Compound & Symmetry & System & Functional & Remark & Result & experiment \\
\hline
monoclinic AsS$_{2}$ & C2/m, No. 12 & +2% uniaxial strain along [010] & optPBE-vdW & - & volume 24.6 Å3/atom & - \\
cubic RaCaScPO$_{6}$ & F$\bar{4}$3m, No. 216 & - & PBEsol & - & calculated band gap E$_{g}$ 3.60 eV & - \\
Co4SSe3 & Pmn21 & - & MS0 & doubtful: it includes the strain energy of another functional's geometry & formation energy from the elements -0.25 eV/atom & - \\
Sr2ScFe3O9 & P-3m1 & - & r2SCAN & - & volume 11.0 Å3/atom & - \\
monoclinic SbAs$_{5}$S$_{3}$Se$_{6}$ & Cm, No. 8 & -3% uniaxial strain along [100] & PET-OMAD-S+D3(BJ) (machine-learned potential) & - & volume 20.7 Å3/atom & - \\
monoclinic C$_{4}$N$_{4}$O$_{4}$Sn & P2$_{1}$/c, No. 14 & - & r2SCAN+D3(BJ) & - & theoretical density 2.533 g/cm^3; average nearest-neighbor distance 1.243 angstrom; lattice parameter a 11.24 angstrom; unit-cell parameter b 7.286 angstrom; unit-cell edge length c 9.217 angstrom; cell angle beta (conventional cell) 94.85 ° & - \\
Cu2HPO4 & P1 & - & r2SCAN & - & calculated band gap E$_{g}$ 1.79 eV & - \\
tetragonal CuC$_{4}$N$_{6}$ & P4$_{2}$/mnm, No. 136 & - & PBEsol & - & maximum site-projected spin moment 0.637 Bohr magnetons & CuC4N6 (Pnnm): ordered moment 1.05 μB (powder, for Cu) \\
L12 TiPd$_{3}$ & - & -1.2% biaxial strain in the (111) plane & SevenNet-l3i5 (machine-learned potential) & - & E$_{strain}$ 3.895 meV/atom; mean biaxial stress (tension positive) -3.540 GPa & - \\
orthorhombic ordered Ga$_{0.8}$Al$_{0.2}$P$_{0.6}$As$_{0.4}$ & Imm2, No. 44 & - & r2SCAN & - & formation energy from the elements -0.53 eV/atom & - \\
TiC & P-6m2 & - & GW (G₀W₀@PBEsol) & - & calculated band gap E$_{g}$ 0.00 eV & - \\
lacunar spinel Nb$_{4}$GaS$_{8}$ & - & at 4 GPa & TM & - & DOS near E$_{F}$ (about ±0.4 eV) 0.478 states/eV per atom & - \\
Ca4ZnCu5Ga2 & Amm2 & - & PET-OMAD-S (machine-learned potential) & - & volume 17.5 Å3/atom & - \\
orthorhombic Li$_{2}$Al & Cmcm, No. 63 & - & HSE06 & - & volume 16.5 Å3/atom & - \\
tetragonal LaAuCuGa$_{2}$ & P4/nmm, No. 129 & - & PBEsol & - & DOS near E$_{F}$ (about ±0.2 eV) 0.588 states/eV per atom & - \\
SrCaAu2Sn2 & P-3m1 & - & r2SCAN & - & formation energy from the elements -0.77 eV/atom & - \\
hexagonal Ba$_{2}$TlPCl$_{2}$ & P$\bar{6}$m2, No. 187 & +4.5% biaxial strain in the (0001) plane, other dimensions held & MACE-MPA-0 (machine-learned potential) & - & E$_{strain}$ 23.06 meV/atom; mean biaxial stress (tension positive) 1.945 GPa & - \\
monoclinic MgGe$_{2}$I$_{6}$ & C2/m, No. 12 & - & r2SCAN+rVV10 & - & calculated lowest direct bandgap 2.550 eV & - \\
Al2Ge2O7 & P43212 & - & OFR2 & - & calculated lowest direct bandgap 3.439 eV & - \\
YGG (Y$_{3}$Ga$_{5}$O$_{12}$) & - & - & HSE06 & - & calculated lowest direct bandgap 5.359 eV & optical gap 5.93 eV (8 K, host exciton peak) \\
AuHg4 & I4/m & - & PBEsol & doubtful: it relaxed to a cell whose proportions differ from the given one's by over 8% & volume 21.9 Å3/atom & - \\
YP5 & P21/m & - & M06-2X & - & calculated lowest direct bandgap 3.466 eV & - \\
tetragonal Sn$_{2}$SeO$_{5}$ & P$\bar{4}$2$_{1}$c, No. 114 & - & HSE06 & - & theoretical density 4.368 g/cm^3; average nearest-neighbor distance 1.827 angstrom; lattice parameter a 11.42 angstrom; unit-cell edge length c 9.246 angstrom; average of the 4 shortest interatomic distances from the Se site 1.642 angstrom & - \\
trigonal Cs$_{6}$OSe$_{2}$ & P$\bar{3}$m1, No. 164 & - & HSE06 & - & calculated lowest direct bandgap 2.846 eV; hole effective mass (harmonic mean over directions) 1.213 m0 & - \\